DFT results

tetragonal CsSr3Pd8Ge2As6 (space group P4/mmm, #123) by GGA-PBEsol → net magnetization 0.00 μB per atom
orthorhombic RbCuAu4 (space group Cmmm, #65), (010)-oriented surface by r²SCAN → electron work function 2.27 eV
fluorite-type magnesium hydride by r²SCAN → ΔHf -0.15 eV per atom [expt.: MgH2 (rutile type, P42/mnm): formation enthalpy = -74.5 kJ/mol (298 K)]
Rb2TiSi3O9 (space group P63/m) by HSE → calculated smallest direct gap 5.12 eV, ρ 3.57 g cm⁻³, decomposition energy (negative if stable) -27 meV atom⁻¹
tetragonal Be2SnSiAs4 (space group I-4, #82), (121)-oriented surface by r²SCAN → surface energy γ 0.92 J/m^2
trigonal Pt8Pb (space group P-3m1, #164), spin-paired calculation by r²SCAN → modulus of rigidity 41.7 GPa, elastic modulus (E) 118 GPa
orthorhombic Mo20FeSi42 (space group Immm, #71) by r²SCAN → net magnetization 0.00 μB per atom
orthorhombic CsAgUTeS2 (space group Cmcm, #63) by r2SCAN+rVV10 → ρ 5.87 g cm⁻³, decomposition energy (negative if stable) 51 meV atom⁻¹, cohesive energy per atom 4.34 eV per atom
GeI2 (space group P-3m1) by r2SCAN+rVV10 → ρ 5.08 g cm⁻³, decomposition energy (negative if stable) -41 meV atom⁻¹, cohesive energy per atom 2.63 eV per atom
trigonal Mg3CH3Br5 (space group P31m, #157) by HSE → calculated energy band gap 5.63 eV
cubic La3Sb5O12 (space group I-43m, #217) by r²SCAN → ρ 5.77 g cm⁻³, decomposition energy (negative if stable) -44 meV atom⁻¹, cohesive energy per atom 5.30 eV per atom
orthorhombic mercury oxide by r2SCAN+rVV10 → bulk modulus B0 52 GPa [expt.: bulk modulus = 44 GPa (powder, high-pressure X-ray diffraction)]
triclinic Ca3GeSi2O9 (space group P-1, #2) by an estimate of Ce³⁺'s light (PBEsol ΔSCF and a learned potential's force constants) → predicted Stokes shift ΔS of the Ce³⁺ activator 0.27 eV, estimated FWHM of each of the two Ce³⁺ emission bands at 300 K 212 meV
tetragonal Ca4Bi2O (space group I-42d, #122) by r²SCAN → mean atomic volume 35.5 Å^3/atom
tetragonal TiTaFe4Al2 (space group P4/mmm, #123) by r²SCAN → bulk modulus B0 218 GPa
TaAu2 (space group I4/mmm), (110) surface by r²SCAN → electron work function 4.87 eV
orthorhombic Sc3TiN4 (space group Cmmm, #65), V_N^0 by r²SCAN → net magnetic moment of the vacancy supercell relative to the pristine supercell 0.00 μ_B
NiPb (space group P4/nmm), (111) surface, no spin by r²SCAN → electron work function 3.83 eV
trigonal La8Ti7SnRuSb7O48 (space group P312, #149) by r²SCAN (remark: the magnetic order is undecided) → net magnetization 0.04 μB per atom
LiTiV2F15 (space group R3c) by r2SCAN+U+rVV10 → mean atomic volume 12.0 Å^3/atom
two-layer pseudowollastonite (CaSiO3) (space group C2/c) by r2SCAN+rVV10 → ΔHf -3.30 eV per atom [expt.: formation enthalpy = -1628 kJ/mol (298 K, Kubaschewski's thermochemical tables)]
rhombohedral CaIn2Te2Se2 (space group R-3m, #166) by HSE06+D3 → calculated smallest direct gap 1.75 eV, calculated Eg (with SOC) 1.56 eV, ρ 5.13 g cm⁻³, decomposition energy (negative if stable) 25 meV atom⁻¹
tetragonal PaPd6Bi (space group P4/mmm, #123) by LDA → ρ 13.47 g cm⁻³, decomposition energy (negative if stable) 34 meV atom⁻¹, total DOS at the Fermi energy 0.66 per eV per atom
cubic Ag4Ru4O13 (space group F-43m, #216) by r²SCAN → mean atomic volume 12.3 Å^3/atom
orthorhombic K2Cu7ZnS6 (space group Cmm2, #35), (011)-oriented surface by the study of adsorption in HSE06+D4 (starting from r2SCAN's structures) → energy change on hydrogen adsorption using the HSE06 hybrid functional with Grimme's D4 dispersion -0.41 eV
triclinic YHf5Zr9O29Cl (space group P1, #1) by SCAN → calculated energy band gap 4.33 eV
hexagonal SrMgSbCl (space group P63mc, #186) by HSE → calculated smallest direct gap 2.66 eV
hexagonal KMo3Te3 (space group P63/m, #176) by r2SCAN+rVV10 → bulk modulus B0 36 GPa
tetragonal copper germanide (space group I4/mmm, #139) by r²SCAN → ρ 8.86 g cm⁻³, decomposition energy (negative if stable) 34 meV atom⁻¹, cohesive energy per atom 3.85 eV per atom, total DOS at the Fermi energy 0.26 per eV per atom
triclinic Zn2Sn3Ta2O13 (space group P-1, #2), (20-1)-oriented surface by r²SCAN → surface energy γ 1.34 J/m^2
tetragonal Sc2GaSi2 (space group P4/mbm, #127), (100)-oriented surface by r²SCAN → electron work function 4.25 eV
tetragonal Ba6In2O8(O2) (space group I4/m, #87), start: r²SCAN by GW (G0W0 from r2SCAN) → calculated energy band gap 4.64 eV